DFT results

r2SCAN gives orthorhombic Au3 Pd2 Sm1 (space group C222₁) an atomic volume of 19 Å^3/atom.
r2SCAN+rVV10 predicts that NiPdO4 (space group Fdd2) has an atomic volume of 9 Å^3/atom.
r2SCAN gives orthorhombic Cu3 Mg1 (space group Pmmn) an atomic volume of 13 Å^3/atom.
r2SCAN gives cubic Ba1 Pt1 Ra1 Te1 (space group F4̄3m) an atomic volume of 35 Å^3/atom.
r2SCAN predicts that hexagonal C2 Ga1 Ti3 (space group P6₃/mmc) has an atomic volume of 12 Å^3/atom.
r2SCAN+rVV10 predicts that monoclinic Co1 F1 Se35 Sn17 (space group Cm) has an atomic volume of 26 Å^3/atom.
r2SCAN+rVV10 predicts that tetragonal Ba1 Ca1 Ru1 Si1 (space group P4/nmm) has an atomic volume of 30 Å^3/atom.
r2SCAN+rVV10 predicts that monoclinic O4 Sb1 Tl3 (space group P2/c) has an atomic volume of 18 Å^3/atom.
r2SCAN gives orthorhombic scandium molybdate an atomic volume of 18 Å^3/atom.
PBEsol predicts that TbNi2B6 (space group Cmmm) has an atomic volume of 9 Å^3/atom.
r2SCAN gives hexagonal Pd1 Sc1 Sm1 (space group P6̄2m) an atomic volume of 24 Å^3/atom.
r2SCAN predicts that monoclinic K1 O4 Rb1 W1 (space group C2/m) has an atomic volume of 19 Å^3/atom.
r2SCAN+rVV10 predicts that cubic B1 La1 Pt3 (space group Pm3̄m) has an atomic volume of 17 Å^3/atom.
r2SCAN+rVV10 predicts that tetragonal Cl2 I2 Rb2 Sn1 (space group I4/mmm) has an atomic volume of 39 Å^3/atom.
optB86b-vdW predicts that BiBr3 (space group C2/m) has an atomic volume of 35 Å^3/atom. When it is measured, the volume is 36.37 Å³/atom (diffraction).
r2SCAN predicts that tetragonal Au4 Ge4 La3 (space group P4̄m2) has an atomic volume of 23 Å^3/atom.
r2SCAN predicts that sphalerite (zinc sulfide) has an atomic volume of 20 Å^3/atom. Measurements on it find a volume of 19.78 Å³/atom (diffraction).
r2SCAN predicts that Sc3Mn3SiAs2 (space group P-62m) has an atomic volume of 16 Å^3/atom.
r2SCAN predicts that ThPt6B2 (space group R-3m) has an atomic volume of 16 Å^3/atom.
r2SCAN gives Heusler Ni₂MnIn an atomic volume of 14 Å^3/atom. Experiment gives it a volume of 13.96 Å³/atom (diffraction).
r2SCAN predicts that rhombohedral In2 Li1 O4 Rb1 (space group R3m) has an atomic volume of 14 Å^3/atom.
r2SCAN gives cubic Np1 Sn3 (space group Pm3̄m) an atomic volume of 26 Å^3/atom. When Np1 Sn3 (Pm-3m) is measured, the volume is 24.77 Å³/atom (diffraction).
r2SCAN gives rhombohedral Ca1 F3 Tl1 (space group R3c) an atomic volume of 17 Å^3/atom.
r2SCAN predicts that orthorhombic silicon disulfide has an atomic volume of 27 Å^3/atom. Experiment gives SiS2 (Ibam) a volume of 24.96 Å³/atom (diffraction).